{"compound": "hexagonal C4H12BrP", "space_group": "P6_3mc, hexagonal", "method": "r2SCAN+rVV10", "cell volume per atom [Å³/atom]": 11.3, "lab value": "volume = 11.90 Å³/atom (295 K, diffraction)"}
{"compound": "monoclinic K2BaZn2O4", "space_group": "C2/m, monoclinic", "method": "r2SCAN meta-GGA", "cell volume per atom [Å³/atom]": 18.0}